First-principles data

## Ti5VNiPd (space group Pmm2), +3% biaxial strain in the (100) plane
rVV10 results
density of states within about 0.2 eV of the Fermi level: 1.234 states/eV per atom

## ZrIrIn5 (space group P4/mmm)
r2SCAN results
formation energy: -0.3 eV/atom

## ordered SnSe₀.₅S₁.₅ (space group R-3m), -2.4% (0001) biaxial strain
LDA results
calculated smallest direct gap: 0.663 eV

## CdO (space group Fm-3m), -0.75% biaxial strain in the (110) plane
HSE06 results
volume: 13 Å³/atom
lab value: unstrained CdO (Fm-3m): volume 12.95 Å³/atom (diffraction)

## BeHg2Zn2Se5 (space group I-4m2), +2.4% uniaxial strain along [100]
HSE06 results
calculated smallest direct gap: 1.284 eV
energy relative to the unstrained cell: 2.858 meV/atom
uniaxial stress, positive in tension: 1.575 GPa

## RbTlS (space group P3m1)
HSE06 results
remark: doubtful: it includes the strain energy of another functional's geometry
formation energy: -0.7 eV/atom

## ScNi₂Si₂ (space group I4/mmm)
r2SCAN results
volume: 14 Å³/atom

## CdAs2 (space group P-3m1)
r2SCAN+rVV10 results
density of states within about 0.4 eV of the Fermi level: 0.344 states/eV per atom

## MgSc2Ru (space group P4/mmm)
HSE06 results
volume: 20 Å³/atom

## ordered In₀.₇₅Al₀.₂₅As₀.₅Sb₀.₅ (space group Pmm2), +3% axial strain in the [010] direction
r2SCAN results
volume: 31 Å³/atom

## K₄H₂ClBr (space group P2/m), +3% (001) biaxial strain
r2SCAN+D4 results
volume: 29 Å³/atom

## MgSiN₂ (space group I-42d), at a pressure of 15 GPa
r2SCAN results
static dielectric constant: 8
lab value: MgSiN2 (Pna21) at ambient pressure: static permittivity 10 (powder)

## CuPdAs (space group P4/nmm), on the lattice of RhPdAs
PBEsol results
density of states within about 0.2 eV of the Fermi level: 0.469 states/eV per atom
Drude plasma energy (mean over directions): 6.676 eV
Drude plasma energy (in the basal plane): 7.091 eV
Drude plasma energy (along c): 5.757 eV
resistivity times mean free path, ρλ (mean over directions): 8.558 10⁻¹⁶ Ω m²
resistivity times mean free path, ρλ (in the basal plane): 7.662 10⁻¹⁶ Ω m²

## TiTe2 (space group P63/mmc)
rVV10 results
calculated band gap: 0.0 eV
lab value: TiTe2 (P-3m1): band gap 0 eV (metallic, no gap)

## t-ZrO₂
r2SCAN results
calculated band gap: 4.6 eV
lab value: band gap 5.8 eV (tetragonal)

## ilmenite-type ZnSiO3 (space group R-3), at 5 GPa
PBEsol results
remark: without LO-TO splitting
highest zone-center phonon: 787 cm-1

## Ba2Te2SeS (space group P1), +2.4% biaxial strain in the (001) plane, other dimensions held
PBEsol results
calculated band gap: 0.3 eV

## Cd3Hg2Se2Te3 (space group R3m)
HSE06 results
calculated band gap: 0.2 eV

## Ca₄ZnO₅ (space group I4)
PBEsol results
formation energy: -2.7 eV/atom

## ordered LiGa₀.₅Al₀.₅Se₂ (space group I-42m)
r2SCAN+D4+SOC results
volume: 23 Å³/atom

## LuScB₂O₆ (space group R-3), +0.5% axial strain in the [0001] direction
PBEsol results
energy relative to the unstrained cell: 0.108 meV/atom
uniaxial stress, positive in tension: 0.657 GPa

## CaGe₂O₅ (space group P-1), (100) in-plane biaxial strain of +2%, no out-of-plane cell relaxation
HSE06 results
remark: doubtful: two programs disagree under PBEsol
energy relative to the unstrained cell: 9.849 meV/atom

## HfTaNbC₃ (space group Imm2)
PBEsol results
volume: 11 Å³/atom

## BeMgSn₂As₄ (space group I-42m)
PET-OMat-S+D3(BJ) (machine-learned potential) results
formation energy: -0.2 eV/atom

## AgHgPSe4 (space group Pc)
PBEsol results
calculated smallest direct gap: 0.878 eV

## CuNb₂Sb₃ (space group P-4m2)
r2SCAN results
formation energy: -0.2 eV/atom

## Sr₂Sc₂O₅ (space group C2/m), at a pressure of 5 GPa
rigid-ion Morse (force field) results
volume: 14 Å³/atom

## RbMoSO₆ (space group P312)
PBEsol results
remark: doubtful
lowest optical phonon at the zone centre (negative if imaginary): 69.16 cm⁻¹

## MgPt5 (space group Cmmm), +0.75% uniaxial strain along [100]
r2SCAN results
remark: without LO-TO splitting
highest zone-center phonon: 288 cm-1

## SiGe3 (space group R3m), -3% biaxial strain in the (0001) plane
AK13 results
calculated band gap: 1.0 eV

## CaNb₂O₅ (space group Pmmn)
PBEsol results
formation energy: -2.7 eV/atom

## Pb₂ZnSn₃S₆ (space group C2/m)
SevenNet-l3i5 (machine-learned potential) results
bulk modulus: 23 GPa